DFT results

ordered ZnS₀.₅Te₀.₅ (P-4m2) | Stillinger-Weber (force field) (remark: without LO-TO splitting) | ω_max(Γ): 423 1/cm
wurtzite InSb | PET-OMat-S+D3(BJ) (machine-learned potential) | cell volume per atom: 35.1 Å³/atom; vs expt.: InSb (F-43m): volume = 33.85 Å³/atom (diffraction)
CuS (P4₂/mmc) | PBEsol | density of states within about 0.2 eV of the Fermi energy: 0.380 states/eV per atom | ⟨v_F⟩: 6.417 10⁵ m/s | stiffness matrix element C11: 127.0 GPa | stiffness matrix element C12: 36.99 GPa | stiffness matrix element C13: 77.66 GPa | stiffness matrix element C33: 201.7 GPa
BaMgO₆Ti₂ (Amm2) | PET-OMat-S+D3(BJ) (machine-learned potential) | cell volume per atom: 12.5 Å³/atom
ice VIII (H₂O) (I4₁/amd), +1% (001) biaxial strain, out-of-plane dimension fixed | revPBE+D3 | E_strain: 0.307 meV atom⁻¹ | average of the two in-plane principal stresses (tension taken as positive): 0.848 GPa
TaMoC2 (Pmm2) | PBEsol | cell volume per atom: 10.7 Å³/atom
BiCuO₃Sr (Cmcm) | PBE+D3(BJ) | cell volume per atom: 15.1 Å³/atom
AlBr₃, two-dimensional crystal | PBEsol (remark: without LO-TO splitting) | ω_max(Γ): 408 1/cm
Al₅GaN₆ (P-6m2) | PET-OMat-S (machine-learned potential) | stiffness matrix element C44: 170.9 GPa | Poisson's ratio (Hill): 0.256 | longitudinal wave speed c_L in a polycrystal: 9.206 km/s | shear sound speed (polycrystalline): 5.273 km/s | θ_D from elastic constants: 803.9 K
Mg₂O₆SnTi (P4/mmm) | PBE | density ρ: 4.247 g/cm³ | mean NN distance: 2.081 angstrom | cell length a: 3.939 angstrom | lattice parameter c: 7.839 angstrom | mean bond length between the Mg site and its 12 nearest neighbours: 2.784 angstrom
MoN (P6₃/mmc), -1% biaxial strain parallel to (0001) | PET-OMAD-S (machine-learned potential) | E_strain: 3.697 meV atom⁻¹ | average of the two in-plane principal stresses (tension taken as positive): -6.146 GPa
CdMg₅O₆ (C2/m), +1.5% (001) biaxial strain, out-of-plane dimension fixed | PBEsol | E_strain: 4.878 meV atom⁻¹ | average of the two in-plane principal stresses (tension taken as positive): 5.410 GPa
HfCrN2 (P-6m2), on the lattice of HfMoN2 | PBEsol (remark: doubtful) | mean NN distance: 2.168 angstrom | mean bond length between the Cr site and its 6 nearest neighbours: 2.107 angstrom
ordered In₀.₂₅Ga₀.₂₅Al₀.₅N (P-6m2) | r2SCAN+D3(BJ)-ATM+SOC | hole effective mass m_h* harmonically averaged over directions: 0.601 m₀
ordered In₀.₂₅Ga₀.₅Al₀.₂₅P (Cm), -1% biaxial strain parallel to (010) | PBE | cell length a: 13.03 angstrom | b lattice parameter: 3.990 angstrom | lattice parameter c: 6.821 angstrom | density ρ: 3.852 g/cm³ | mean NN distance: 2.384 angstrom | shortest P nearest-neighbour distance: 2.345 angstrom
ordered Cd₀.₅Zn₀.₅Te (I-42d) | PET-MAD-S 1.6 (machine-learned potential) | energy difference ΔE with respect to the P-4m2 phase: -5.94 meV atom⁻¹
GaInN₃Sc (Cm), +1.6% biaxial strain parallel to (100) | PBEsol | cell length a: 12.09 angstrom | b lattice parameter: 3.447 angstrom | lattice parameter c: 8.201 angstrom | density ρ: 5.444 g/cm³ | mean NN distance: 2.036 angstrom | shortest Ga nearest-neighbour distance: 1.949 angstrom
LuTe₃, two-dimensional crystal | LDA (remark: doubtful) | density of states within about 0.2 eV of the Fermi energy: 0.251 states/eV per atom
rhombohedral F₃Sc (R-3c) | PBEsol | cell volume per atom: 16.2 Å³/atom; vs expt.: F3Sc (Pm-3m): volume = 16.15 Å³/atom (300 K, diffraction)
AgNbO₃ (Pm-3m) | PBEsol (remark: without LO-TO splitting) | ω_max(Γ): 501 1/cm
Cl₂Fe (C2/m), under uniaxial strain of +1.5% in the [010] direction | HSEsol (remark: not the ground state) | total magnetic moment per atom: 0.00 μ_B/atom; vs expt.: unstrained Cl2Fe (R-3m): saturation moment per atom = 1.467 μB (single crystal, in a saturating field, 4.2 K, saturation magnetisation above the metamagnetic transition)
AuInS₂ (P3m1) | PBE | incompressibility: 27 GPa
MnTiO3 (R3c) | PBEsol+U | calculated E_gap: 2.08 eV
In4AlAs5 (I-4m2), -2.4% uniaxial strain along [100] | r2SCAN | cell volume per atom: 26.9 Å³/atom
AgCd (Fd-3m) | PBE | cell volume per atom: 19.0 Å³/atom; vs expt.: AgCd (Pm-3m): volume = 18.46 Å³/atom (diffraction)
ordered Sn₀.₅Si₀.₅Se₂ (C2) | PBEsol | shortest Si nearest-neighbour distance: 2.267 angstrom | distance from silicon to the furthest atom in its first coordination sphere: 2.302 angstrom
GeIn3SbS7 (P3m1) | HSE03 | calculated E_gap: 0.57 eV
AlWCO (P3m1) | PBEsol | density ρ: 8.582 g/cm³ | mean NN distance: 1.913 angstrom | cell length a: 2.992 angstrom | lattice parameter c: 5.960 angstrom | mean bond length between the O site and its 4 nearest neighbours: 1.949 angstrom
Co₄GaRe₂Tl (R-3m) | PBE (remark: not the ground state) | cell volume per atom: 13.7 Å³/atom
Bi₂GaTl (P4/mmm) | PBEsol | cell volume per atom: 27.7 Å³/atom
BaSnHf2O6 (P4/mmm) | r2SCAN | electron band mass: 0.79 m₀
ordered AlAs₀.₈₇₅Sb₀.₁₂₅ (Pm), under uniaxial strain of +2.4% in the [010] direction | r2SCAN | hole effective mass m_h* harmonically averaged over directions: 0.336 m₀ | E_strain: 4.586 meV atom⁻¹ | uniaxial tensile stress (negative in compression): 2.580 GPa